DFT results

rhombohedral LuScB<sub>2</sub>O<sub>6</sub> (R-3, No. 148) / r²SCAN / average volume per atom 10.6 Å³/atom
Cd2BeZnS2Se2 (Pm) / r²SCAN / average volume per atom 22.4 Å³/atom
monoclinic SiSn (Cm, No. 8), at 3 GPa / GFN1-xTB (tight binding) / average volume per atom 25.1 Å³/atom
orthorhombic intermetallic BaMgAl<sub>3</sub> (F222, No. 22) / PET-OMat-S (machine-learned potential) / average volume per atom 25.3 Å³/atom
rhombohedral intermetallic PtAu (R-3m, No. 166) / GGA-PBEsol / average volume per atom 15.9 Å³/atom
monoclinic titanium hydride (Ti<sub>2</sub>H) (C2/m, No. 12) / HSE / average volume per atom 11.8 Å³/atom
orthorhombic BaMg<sub>2</sub>SeS<sub>2</sub> (Immm, No. 71), -3% uniaxial strain along [001] / PET-OMat-S+D3(BJ) (machine-learned potential) / average volume per atom 23.3 Å³/atom
half-Heusler NbFeBi (F-43m) / GGA-PBEsol / average volume per atom 18.1 Å³/atom
rock-salt cadmium selenide, +1% biaxial strain in the (001) plane / optB88-vdW / average volume per atom 23.9 Å³/atom; vs experiment: unstrained CdSe (P63mc): volume 28.05 Å³/atom (diffraction)
hexagonal Sc<sub>2</sub>SbBi (P6<sub>3</sub>/mmc, No. 194), at 4 GPa / optB86b-vdW / average volume per atom 24.7 Å³/atom
tetragonal Al<sub>3</sub>SbAs<sub>2</sub> (I-4m2, No. 119) / DFT-LDA / average volume per atom 24.3 Å³/atom
InGdPtGe2 (I-4m2) / SevenNet-l3i5 (machine-learned potential) / average volume per atom 20.6 Å³/atom